Calculated properties

crystal	symmetry	case	theory	remark	result	experiment
Ti₂RhPtGa₂	#187	+1.6% biaxial strain parallel to (0001)	r2SCAN	-	lattice constant a 4.458 Å; lattice constant c 5.255 Å; density 9.787 g/cm³; mean distance to the nearest neighbour 2.569 Å; shortest distance from Ti to its first shell of neighbours 2.558 Å; longest distance from Ti to its first shell of neighbours 2.906 Å	-
vanadium(IV) sulfide (VS₂)	#186	-	optB86b-vdW	not the ground state; doubtful	density of states within about 0.2 eV of the Fermi level 0.793 states/eV per atom	-
fluorite cerium(IV) oxide	-	-	r2SCAN	-	computed smallest direct gap 2.258 eV	smallest direct gap 3.37 eV (fluorite, powder, diffuse reflectance)
Fr₂AgAsCl₆	#225	-	PBEsol	-	electron effective mass 0.33 m_e	-